GdS (Fm-3m) | r2SCAN | average volume per atom: 21.8 Å³/atom
CsSmSn (P4/nmm) | r2SCAN | average volume per atom: 45.9 Å³/atom
defect chalcopyrite mercury thiogallate | r²SCAN+rVV10 | average volume per atom: 22.4 Å³/atom; vs experiment: volume = 22.21 Å³/atom (diffraction)
MnAgCl₃ (Cmcm, orthorhombic) | r2SCAN | average volume per atom: 21.1 Å³/atom
S₂O₃F₂ (P1, triclinic) | r²SCAN+D4 | average volume per atom: 15.0 Å³/atom
CH₃B₃O₃ (C2, monoclinic) | PBE | average volume per atom: 16.5 Å³/atom
Ni₈Rb₉O₁₇ (Cm, monoclinic) | r²SCAN+U | average volume per atom: 20.1 Å³/atom
Ir₄DyGe₂ (P4₂/mnm, tetragonal) | PBE | average volume per atom: 16.7 Å³/atom